First-principles data

Calculations on CoCu2 [#164] with DFT-PBEsol yield a ΔE_f of 0.10 eV per atom.
Calculations on Cs3MoO3F3 [#146] with DFT-r2SCAN yield a computed band-gap energy of 4.42 eV.
With DFT-PBEsol, we obtain for Mn3FeAl4 [#123] a unit cell dimension a of 2.832 Å, a lattice parameter c of 12.19 Å, a crystal density of 5.582 g cm⁻³, an average nearest-neighbor distance of 2.498 Å, a shortest Fe–neighbor distance in the first coordination shell of 2.429 Å and a first-shell Fe bond distance (max.) of 2.429 Å.
Calculations on WNbS4 [P-6m2] with PBEsol+DMFT yield a computed band-gap energy of 0.00 eV.
Calculations on TiAu6Ag [C2/m] with EAM (force field) yield an arithmetic mean of the Voigt and Reuss shear moduli of 27.98 GPa, a Young's modulus (Voigt–Reuss–Hill average) of 78.97 GPa, a polycrystalline Poisson's ratio ν (Hill average) of 0.411, a longitudinal wave velocity of the polycrystalline aggregate of 3.386 km s⁻¹, a transverse sound velocity v_t of the polycrystalline aggregate of 1.315 km s⁻¹ and an elastic-constant Debye temperature T_D of 172.1 K.
Calculations on Hg2Cd3Se4Te [Imm2] (-1% biaxial strain in the (100) plane) with DFT-HSE06 yield a computed smallest valence-to-conduction band gap at the same k-point of 0.559 eV.
Calculations on SrSbAsO6 [#149] with HSEsol yield a median of the energy distribution of optical transitions of 11.87 eV.
Calculations on ScSeTe [P-1] with SevenNet-l3i5 (machine-learned potential) yield a ΔE_f of -1.16 eV per atom.
With DFT-HSE06, we obtain for PbBi2O4 [C2/m] a crystal density of 8.610 g cm⁻³, an average nearest-neighbor distance of 2.251 Å, a unit cell dimension a of 13.07 Å, a b of 3.435 Å, a lattice parameter c of 6.772 Å and a conventional unit-cell parameter β of 119.1 deg.
With DFT-r2SCAN, we obtain for SrMnSb2 [#129] (+1.5% biaxial strain in (001), no Poisson relaxation) a magnetic moment of 0.00 Bohr magnetons per atom.
Calculations on Ga7AlTe3Se5 [#156] ((0001)-plane biaxial strain: -0.75%) with r2SCAN+D3(BJ) yield a lattice strain perpendicular to the (0001) planes of 0.529 %.
With r2SCAN+rVV10, we obtain for BaPbAsCl [#25] (with the lattice vectors of BaPbPCl) a density of states N(E) averaged over approximately E_F ± 0.2 eV of 0.213 states/eV per atom.
Calculations on HfSn2SSe5 [#156] (uniaxially strained by -1.5% along [1-100]) with HSE06+D3 yield an electron band mass of 0.40 m_e.
With optB88-vdW, we obtain for PdSe2Br6 [#2] a bulk modulus B_0 of 16 GPa.
With HSEsol, we obtain for RbTaI6 [R-3m] an electron band mass of 1.57 m_e.
With CAM-B3LYP, we obtain for LuNi2TaO6 [#146] an elastic modulus C33 of 269.0 GPa, an elastic modulus C44 of 89.06 GPa, a maximum local spin moment of 1.726 μB, a polycrystalline Poisson's ratio ν (Hill average) of 0.302, a longitudinal wave velocity of the polycrystalline aggregate of 5.936 km s⁻¹ and a transverse sound velocity v_t of the polycrystalline aggregate of 3.159 km s⁻¹.
Calculations on La3Rh4Sn4 [Immm] with vdW-DF-cx yield a density of states N(E) averaged over approximately E_F ± 0.4 eV of 0.660 states/eV per atom.
Calculations on LiMnAs [#129] (with the lattice vectors of CrMnAs) with revTPSS yield a density of states N(E) averaged over approximately E_F ± 0.2 eV of 0.621 states/eV per atom, a spin polarization near E_F of -32.34 % and a maximum local spin moment of 3.671 μB. Measurements on unstrained LiMnAs (tetragonal, antiferromagnetic, P4/nmm) find an ordered moment of 3.72 μB (for Mn, 1.6 K, neutron powder diffraction).
With MS2, we obtain for SrZrSb2 [#166] a density of states N(E) averaged over approximately E_F ± 0.2 eV of 0.228 states/eV per atom and a Fermi-surface average of v_F of 5.781 10⁵ m/s.
Calculations on Al2VCr2N5 [#160] with MACE-MPA-0 (machine-learned potential) yield a lowest zone-center optical phonon frequency (negative if imaginary) of 97.30 cm-1.
Calculations on Ti6C5N [#12] with SevenNet-0 (machine-learned potential) yield an arithmetic mean of the Voigt and Reuss shear moduli of 154.9 GPa, a Young's modulus (Voigt–Reuss–Hill average) of 391.0 GPa, a polycrystalline Poisson's ratio ν (Hill average) of 0.262, a longitudinal wave velocity of the polycrystalline aggregate of 9.837 km s⁻¹, a transverse sound velocity v_t of the polycrystalline aggregate of 5.585 km s⁻¹ and an elastic-constant Debye temperature T_D of 856.2 K.
With CAM-B3LYP, we obtain for C10H14MgN4O8 [#2] ((001)-plane biaxial strain: -0.75%) a computed band-gap energy of 8.06 eV.
Calculations on MnFeCo2Pt6 [#11] with DFT-HSE06 (remark: not the ground state) yield a density of states N(E) averaged over approximately E_F ± 0.4 eV of 0.352 states/eV per atom, a spin polarization near E_F of -13.31 % and a maximum local spin moment of 4.268 μB.
Calculations on HfZr3Mo2Si4 [#38] with DFT-r2SCAN yield an atomic volume of 17.0 Å³/atom.